Formula, Space group, Case, Theory, Result, observed
anatase TiO2, I41/amd, -, HSE06, computed E_gap 3.59 eV, "band gap = 3.2 eV (anatase, bulk value)"
Cs2BrCl5, P2/m, -, r2SCAN+rVV10, magnetic moment per atom 0.00 μB per atom, -
BaCaCdSb2, Cmc21, -, r2SCAN+rVV10, magnetic moment per atom 0.00 μB per atom, -
niobium carbide (Nb9C8), P-31m, "wavelength: 633, thickness: 10", PBEsol, CIE b* 10; chroma C* 10; α_sol (flat surface) 38 %; visible light transmittance of a film 10 nm thick 26 %; spectral width of the hyperbolic region 0.00 eV; absolute reflectance anisotropy between polarizations at 633 nm 2 points, -
O3-sodium titanium disulfide, R-3m, -, r2SCAN, cell volume per atom 18.5 Å³/atom, volume = 17.87 Å³/atom (diffraction)
K3NaNi2Se4, Pmm2, -, r2SCAN+rVV10, cell volume per atom 24.0 Å³/atom, -
Pb3Br2Cl4, P212121, -, r2SCAN+rVV10, magnetic moment per atom 0.00 μB per atom, -
rubidium palladium hydride (Rb2PdH3), Immm, -, "r2SCAN+rVV10, from the optical spectrum", free-carrier plasma energy 3.28 eV, -